Computed values

crystal & symmetry & theory & remark & volume [Å³/atom] & lab value \\
\hline
W₂Nb & Cmmm & PET-MAD-S 1.6 (machine-learned potential) & - & 16.6 & - \\
SnRaNa₂Se₄ & I-42m & GGA-PBEsol & - & 30.1 & - \\
Nb₂TiZrSi₈ & C222 & GGA-PBEsol & - & 14.6 & - \\
NiCo₅Cr₂ & I4/mmm & MEAM (force field) & - & 11.1 & - \\
PbZn₃Se₄ & Pm-3m & r²SCAN+SOC & - & 21.6 & - \\
Sb₆Se₂Te₇ & Cm & r²SCAN+D3(BJ) & - & 31.5 & - \\
Au₂Ag₄PdMg & Fmmm & r²SCAN & - & 17.0 & - \\
FeCrNb₄B₄ & P4/m & r²SCAN & - & 11.4 & - \\
YNaSSe & R3m & MACE-MPA-0 (machine-learned potential) & - & 24.7 & - \\
Sr8Ag & I4/mmm & PET-OMat-S (machine-learned potential) & - & 48.6 & - \\
Mg₂Cu₇Ca₃ & R-3m & GGA-PBEsol & - & 17.2 & - \\
CrRu2Sn & Fm-3m & MACE-MPA-0 (machine-learned potential) & not the ground state & 15.2 & - \\
CuBa₂Si₂O₇ & P-42₁m & MACE-MPA-0 (machine-learned potential) & - & 15.8 & volume 15.19 Å³/atom (diffraction) \\
HfCaN₂ & R-3m & SevenNet-0 (machine-learned potential) & - & 13.2 & - \\
Nb₂Ta₂C₅ & Cm & PET-OMat-S (machine-learned potential) & - & 12.2 & - \\
BeLi₂Si & Imm2 & OFR2 & - & 11.8 & - \\
Mo₃CAs & Cmcm & HSE & - & 13.4 & - \\
Y₄SrSe₅ & C2/m & r²SCAN & - & 25.0 & - \\
CdZnSi2As4 & I-4 & LDA & - & 22.3 & - \\
In₃AuPt₂La₃ & P-62m & r²SCAN & - & 24.4 & - \\
TiLi₂O₃ & C2/c & rigid-ion Morse (force field) & - & 8.9 & - \\
Al₄Se₃STe₂ & Cm & MS0 & - & 28.6 & - \\
Al₄NiRh₂Ir & Amm2 & r²SCAN & - & 13.0 & - \\
Pt₅Cr & P4/mmm & GGA-PBEsol & - & 14.4 & - \\
Mo₂WTaC₄ & P3m1 & GGA-PBEsol & - & 10.5 & - \\
Pt₄IrCo₃Si₄ & I-42m & SevenNet-l3i5 (machine-learned potential) & - & 13.4 & - \\
Ag₅Ni₄ & I4/mmm & r²SCAN & - & 14.4 & - \\
Na₂FrSbS₄ & I-42m & HSE & - & 31.2 & - \\
GaNi₂Pt & I-4m2 & GGA-PBEsol & - & 12.3 & - \\
InAgY₄ & P4/mmm & GGA-PBEsol & - & 26.9 & - \\
Ti₅Se₂S₂ & C2/m & r²SCAN & - & 17.3 & - \\
CdTe & Pbca & PET-OMat-S+D3(BJ) (machine-learned potential) & doubtful: it relaxed to a cell whose proportions differ from the given one's by over 8% & 33.9 & CdTe (F-43m): volume 34.01 Å³/atom (diffraction) \\